First-principles data

When Cd₄HgTe₅ [R3m] (+1.6% (0001) biaxial strain) is calculated with PBEsol, the energy relative to the unstrained cell is 3.628 meV/atom and the mean in-plane stress, positive in tension is 1.126 GPa.
When CrMnAs₂ [Pnnm] is calculated with r2SCAN, the density of states within about 0.2 eV of the Fermi level is 0.480 states/eV per atom, the spin polarisation near the Fermi level is 21.49 % and the largest spin moment on one atom is 3.281 μB.
When W₄Mo₃ [Fmm2] (-0.5% (001) biaxial strain) is calculated with PET-OMAD-S (machine-learned potential), the volume is 15.5 Å³/atom.
When Hf3TaTi2N6 [C2/m] (-4.5% biaxial strain in the (001) plane) is calculated with r2SCAN, the longest distance from Hf to its first shell of neighbours is 2.247 Å and the strain normal to the (001) plane is 3.655 %.
We ran PET-OMat-S (machine-learned potential) on Pt4Ni2Ge3 [Amm2] (+1% uniaxial strain along [001]) (remark: doubtful: it relaxed to a cell whose proportions differ from the given one's by over 8%) and found that its volume is 15.0 Å³/atom.
When WMoSe₂Te₂ [P3m1] (uniaxially strained by -1.5% along [11-20]) is calculated with RPBE (remark: doubtful), the mean electron mass is 0.55 m_e.
We ran PBE on CrCTe [Pmn2₁] (-1% (010) biaxial strain) and found that its longest distance from C to its first shell of neighbours is 2.172 Å and its strain normal to the (010) plane is 1.062 %.
When LuGa₂AlS₆ [R3] (+3% (0001) biaxial strain) is calculated with PBEsol, the computed band gap is 1.07 eV.
When WNb₂C₃ [P-3m1] (-2% (0001) biaxial strain) is calculated with PBE, the density of states within about 0.2 eV of the Fermi level is 0.409 states/eV per atom, the energy relative to the unstrained cell is 16.35 meV/atom and the mean in-plane stress, positive in tension is -11.80 GPa.
We ran PBE on a 2D form of TaSe₂ (biaxial in-plane strain ε = -2%) and found that its density of states within about 0.2 eV of the Fermi level is 0.833 states/eV per atom, its energy relative to the unstrained cell is 11.73 meV/atom and its mean in-plane stress, positive in tension is -2.771 N/m.
We ran PBEsol on Ni2AuAg [Pmm2] (-3% uniaxial strain along [100]) and found that its net moment is 0.14 μB/atom.
When 2H-CuGaO₂ [P6₃/mmc] (+3% biaxial (0001) strain at constant perpendicular cell length) is calculated with PET-MAD-S 1.6 (machine-learned potential), the energy relative to the unstrained cell is 19.48 meV/atom and the mean in-plane stress, positive in tension is 8.931 GPa.
We ran LDA on GaAlSb₂ [R3m] (ε = -2.25% along [0001], all other strain components zero) and found that its energy relative to the unstrained cell is 5.097 meV/atom and its uniaxial stress, positive in tension is -2.623 GPa.
We ran PBE+D3(BJ) on CaMgCl₄ [C2/m] (uniaxially strained by +2% along [010]) and found that its energy relative to the unstrained cell is 1.450 meV/atom and its uniaxial stress, positive in tension is 0.926 GPa.
When ScBN₂ [R-3m] is calculated with LDA, the density of states within about 0.2 eV of the Fermi level is 0.024 states/eV per atom.
When cubic perovskite BaRuO₃ is calculated with PBE (remark: doubtful), the net moment is 0.30 μB/atom. In experiments on it, the saturation moment per atom is 0.16 μB (3C cubic perovskite).
When CoPt2Si6 [P-3m1] is calculated with AM05, the density of states within about 0.2 eV of the Fermi level is 0.185 states/eV per atom.
We ran PBEsol on Ru4Pt [I4/mmm] and found that its computed band gap is 0.00 eV.
When Ga₄As₃P [P-43m] is calculated with r2SCAN, the computed band gap is 1.26 eV. As measured, Ga4As3P (alloy, F-43m) has a band gap of 1.72 eV (film, photoluminescence).
We ran MACE-MPA-0 (machine-learned potential) on LaLuAl2O6 [I-42m] and found that its energy of formation is -3.43 eV/atom.
We ran PBE on Ni₃Cu₃Sn₂ [Pm] (-3% (001) biaxial strain) and found that its lattice constant a is 4.537 Å, its lattice constant b is 4.187 Å, its lattice constant c is 5.644 Å, its density is 9.357 g/cm³, its mean distance to the nearest neighbour is 2.582 Å and its shortest distance from Sn to its first shell of neighbours is 2.619 Å.
When NbWS₂Se₂ [P3m1] is calculated with r2SCAN, the density of states within about 0.2 eV of the Fermi level is 0.441 states/eV per atom.
We ran rev-vdW-DF2 on FeSe [P4/nmm] (-1.5% (001) biaxial strain) (remark: doubtful) and found that its volume is 17.9 Å³/atom. Experiment gives unstrained FeSe (P4/nmm) a volume of 19.65 Å³/atom (293 K, diffraction).
When YB5C [P4mm] is calculated with PBE, the energy of formation is -0.19 eV/atom.